Calculated properties

r²SCAN predicts that an ultrathin sheet of CdSe has a theoretical band gap of 1.66 eV. HSE06+D3(BJ) gives InS [P6_3/mmc] a theoretical band gap of 1.73 eV. Experimentally, InS (orthorhombic, Pnnm) has a band gap of 2.11 eV (single crystal, 10 K, optical absorption).